| compound | space group | case | functional | remark | result | observed |
|---|---|---|---|---|---|---|
| tetragonal In5Cu | P4/mmm | (100) in-plane biaxial strain of -3% | r2SCAN | - | atomic volume 22.7 Å³/atom | - |
| tetragonal CdBaO2 | P4/mmm | - | HISS | doubtful | theoretical minimum direct band gap 1.654 eV | - |
| delafossite AlCuO2 | R-3m | ε_[0001] = -2%, uniaxial | PBEsol | doubtful | mh* (harmonic average over directions) 2.824 m0 | unstrained AlCuO2 (delafossite 3R, R-3m): hole mass 0.9 m_e (single crystal, in the basal plane, 300 K, ARPES) |
| LuCoGaO4 | Cm | - | Hartree-Fock | - | theoretical band gap 12.55 eV | - |
| monoclinic NiSb2Se6 | C2/m | - | r2SCAN | - | theoretical band gap 0.00 eV | - |
| triclinic C7H8N2O2 | P-1 | - | rVV10 | - | atomic volume 9.1 Å³/atom | volume 10.10 Å³/atom (223 K, diffraction) |
| orthorhombic Cs3H2F | Immm | - | mTASK | doubtful | mh* (harmonic average over directions) 1.829 m0 | - |
| triclinic PtS2Cl6 | P-1 | external pressure of 4 GPa | r2SCAN+rVV10 | - | theoretical band gap 1.95 eV | - |
| rhombohedral Cd6BeSe7 | R3 | - | PBEsol | - | mh* (harmonic average over directions) 0.197 m0; arithmetic mean of the Voigt and Reuss shear moduli 18.68 GPa; E_Hill 50.39 GPa; C11 84.87 GPa; C12 42.62 GPa | - |
| tetragonal ordered In0.5Al0.5P0.25Sb0.75 | P-4m2 | - | PET-OMat-S (machine-learned potential) | - | C44 32.67 GPa; Voigt-Reuss-Hill Poisson ratio ν_VRH 0.276; HV (empirical estimate) 3.806 GPa; vL (polycrystal) 4.213 km s⁻¹; shear sound speed (polycrystalline) 2.342 km s⁻¹; Debye temperature from elastic constants 248.0 K | - |
| orthorhombic MgRbCsH4 | Cmcm | - | PBEsol | - | atomic volume 17.9 Å³/atom | - |
| CsFeSb | P4/nmm | at 8 GPa | OFR2 | - | atomic volume 24.3 Å³/atom | - |
| triclinic C10H4Cl5NO2S | P-1 | ε_[001] = -1%, uniaxial | r2SCAN+D3(BJ) | - | E(ε) − E(0) 0.047 meV atom⁻¹; uniaxial tensile stress (negative in compression) -0.097 GPa | - |
| tetragonal Mg2OS | I-42d | - | PBEsol | - | electron effective mass 0.26 m0 | - |
| orthorhombic Co2NbB4 | Immm | - | LDA | - | density of electronic states g(E) within roughly 0.2 eV on either side of the Fermi level 0.303 states/eV per atom | - |
| cubic Pd5Eu | F-43m | - | PET-OMat-S (machine-learned potential) | - | vL (polycrystal) 3.877 km s⁻¹; shear sound speed (polycrystalline) 1.841 km s⁻¹; Debye temperature from elastic constants 234.6 K | - |